Calculated properties

cubic Laves phase ZrFe2 by r²SCAN+D3 => spin contribution to the Zr magnetic moment 0.70 Bohr magnetons, spin contribution to the Fe magnetic moment 2.47 Bohr magnetons [experiment: ordered moment 0.32 μB (for Zr, opposite to the moments of iron, at 4.2 K, by polarised neutron diffraction, on a single crystal), ordered moment 1.56 μB (MgCu2 type, for Fe)]
L12 Zr3Al by HSE06+D3 => spin contribution to the Zr magnetic moment 0.00 Bohr magnetons
C15 ZrZn2 in Fd-3m, cubic by DFT (PBEsol) => spin contribution to the Zr magnetic moment 0.48 Bohr magnetons
Zr2Co in I4/mcm by rVV10 => spin contribution to the Zr magnetic moment 0.00 Bohr magnetons, spin contribution to the Co magnetic moment 0.00 Bohr magnetons
tetragonal intermetallic ZrAu2 in I4/mmm, tetragonal by r²SCAN+D3 => spin contribution to the Zr magnetic moment 0.21 Bohr magnetons
C15b ZrNi5 by vdW-DF3-opt2 => spin contribution to the Zr magnetic moment 0.00 Bohr magnetons, spin contribution to the Ni magnetic moment 0.00 Bohr magnetons
hexagonal zirconium(III) chloride (ZrCl3) in P6_3/mcm, hexagonal by r²SCAN-L => spin contribution to the Zr magnetic moment 0.00 Bohr magnetons